Calculated properties

## zinc-blende GaP (F-43m), -3% biaxial strain in the (001) plane, other dimensions held
PBEsol+D3(BJ) results
remark: without LO-TO splitting
ω_max(Γ): 409 cm-1
experiment: unstrained GaP (F-43m): highest zone-centre phonon = 366 cm⁻¹ (300 K, infrared reflectivity)

## ordered Pt3Sb0.5P0.5 (I4mm, no. 107)
PET-OMAD-S (machine-learned potential) results
remark: without LO-TO splitting
ω_max(Γ): 261 cm-1

## wurtzite cadmium telluride (P63mc, no. 186), +1.5% uniaxial strain along [1-100]
DFT-PBEsol results
remark: without LO-TO splitting
ω_max(Γ): 145 cm-1
experiment: unstrained CdTe (F-43m): highest zone-centre phonon = 141 cm⁻¹ (Raman scattering)

## SnIn2Te4, 2D sheet
PET-OMat-S (machine-learned potential) results
remark: without LO-TO splitting
ω_max(Γ): 146 cm-1

## SnGe4 (R3m)
MACE-MPA-0 (machine-learned potential) results
remark: without LO-TO splitting
ω_max(Γ): 252 cm-1

## CaMg14Ta (P-6m2)
PET-OMAD-S (machine-learned potential) results
remark: without LO-TO splitting
ω_max(Γ): 278 cm-1

## Si4Ge5C (R3m, no. 160)
PET-MAD-S 1.6 (machine-learned potential) results
remark: without LO-TO splitting
ω_max(Γ): 643 cm-1

## Bi2PbSnO6 (Pmm2)
SevenNet-l3i5 (machine-learned potential) results
remark: without LO-TO splitting
ω_max(Γ): 594 cm-1